Calculated properties

| Formula | Symmetry | Theory | Result | measured |
|---|---|---|---|---|
| LiAg | I4_1/amd, tetragonal | r2SCAN | reflectivity (450 nm) 81 %; reflectivity (550 nm) 83 %; reflectivity (633 nm) 82 %; reflectivity (650 nm) 82 % | - |
| Sr3Fe2PdO9 | P-3m1 | r2SCAN+U | partial DOS of Sr 4d states at EF per eV and Sr atom 0.035; partial DOS of Fe 3d states at EF per eV and Fe atom 0.089; partial DOS of Pd 4d states at EF per eV and Pd atom 1.04; partial DOS of O 2p states at EF per eV and O atom 0.33 | - |
| Sr2Pt3Al5 | Ibam, orthorhombic | r2SCAN | average atomic basin volume of strontium from Bader analysis 17.8 Å³; average atomic basin volume of platinum from Bader analysis 34.9 Å³; average atomic basin volume of aluminum from Bader analysis 11.6 Å³ | - |
| LaAc2ThP4 | P2/m, monoclinic | r2SCAN+rVV10 | average Bader charge of La 1.69 e; average Bader charge of Ac 1.80 e; average Bader charge of Th 2.03 e; average Bader charge of P -1.83 e | - |
| TiPdGe | P63mc | r2SCAN | DOS at EF 0.22 per eV per atom | - |
| Mg2ZnGa5 | Pbam, orthorhombic | r2SCAN | interband imaginary permittivity ε″ at 3 eV 8.1; interband imaginary permittivity ε″ at 5 eV 1.9 | - |
| ScGaTeO6 | P-31c, trigonal | r2SCAN | average atomic basin volume of scandium from Bader analysis 8.7 Å³; average atomic basin volume of gallium from Bader analysis 6.8 Å³; average atomic basin volume of tellurium from Bader analysis 8.3 Å³; average atomic basin volume of oxygen from Bader analysis 12.8 Å³ | - |
| C10H8Cl4N2Zn | P-1, triclinic | r2SCAN+rVV10 | cell volume per atom 12.7 Å³/atom | - |
| Mo2Sb2O11 | R-3m, rhombohedral | HSE06 | calculated smallest direct gap 3.85 eV; calculated fundamental gap including spin–orbit effects 3.86 eV; calculated direct gap Eg,dir with spin-orbit coupling included 3.86 eV | - |
| La4Co2Cu | Cmcm, orthorhombic | r2SCAN | CIE L* 83; redness (a*) 1; b* coordinate in CIELAB colour space 1; C* (CIELAB color) 2 | - |
| K2NiBr2Cl2 | Fmmm, orthorhombic | r2SCAN+U+rVV10 | cell volume per atom 30.1 Å³/atom | - |
| Mg3ZnIn3 | Cmmm, orthorhombic | r2SCAN | bare plasma frequency ωpl 6.53 eV; vF,rms 10.1 ×10⁵ m/s; ρ·λ 12.4 ×10⁻¹⁶ Ω m²; ωp,min 5.89 eV; ħω_p (max) 7.20 eV; resistivity–mean free path product along the best axis 10.6 ×10⁻¹⁶ Ω m² | - |
| SrLaIn6 | P4/mmm, tetragonal | r2SCAN | interband imaginary permittivity ε″ at 3 eV 6.4; interband imaginary permittivity ε″ at 5 eV 4.9 | - |
| Mg2AgAu9 | P4/mmm | r2SCAN | interband imaginary permittivity ε″ at 3 eV 8.7; interband imaginary permittivity ε″ at 5 eV 4.2 | - |
| CsIrTaO6 | Imma, orthorhombic | r2SCAN | shortest Ir–O distance 1.91 Å; shortest Ta–O distance 1.96 Å; shortest Cs–O distance 3.22 Å | - |
| claudetite II (diarsenic trioxide) | P2_1/c, monoclinic | r2SCAN+rVV10 | dE_g/dP -182 meV/GPa; calculated band gap volume deformation potential 3.35 eV; calculated volume deformation potential of the minimum direct band gap 2.64 eV; bulk modulus of elasticity 18.4 GPa | bulk modulus = 15.4 GPa (fitted together with its high-pressure forms, by compression) |
| SrBiOsO6 | P-31c | r2SCAN | ρλ along the worst axis 185 ×10⁻¹⁶ Ω m²; transport spin polarization 100 % | - |
| CoCrWO6 | P4_2nm, tetragonal | r2SCAN+U | shortest W–O distance 1.89 Å; shortest Co–O distance 1.91 Å; shortest Cr–O distance 1.95 Å | - |
| K2NaCeF8 | I-4m2, tetragonal | r2SCAN | mean F spin magnetic moment including the spin polarization it induces 0.13 μ_B | - |
| FrPbBiCl6 | P312, trigonal | r2SCAN+SOC | spin-orbit-induced spin splitting in the valence band 2 meV; CB spin splitting 12 meV; coefficient α of the linear-in-k spin splitting in the conduction band 0.19 eV Å | - |
| Li8Zn2Ge3 | R-3c, rhombohedral | r2SCAN | optical absorption per unit volume of a small spherical particle in water between 400 and 700 nm 8.6 μm²/μm³; optical absorption per unit volume of a small spherical particle in water between 700 and 1350 nm 2.3 μm²/μm³ | - |
| Cd2UWO8 | Cmmm | r2SCAN | energy above the convex hull 64 meV atom⁻¹; cohesive energy of the solid 5.49 eV per atom; mass density 7.94 g/cc; ΔEf with SOC -2.315 eV per atom | - |
| Ca3Cu2Ga7 | R-3m, rhombohedral | r2SCAN | average Bader charge of Ca 1.32 e; average Bader charge of Cu -0.38 e; average Bader charge of Ga -0.46 e | - |
| CaCuMg6O8 | P4/mmm | r2SCAN+U | cell volume per atom 10.0 Å³/atom | - |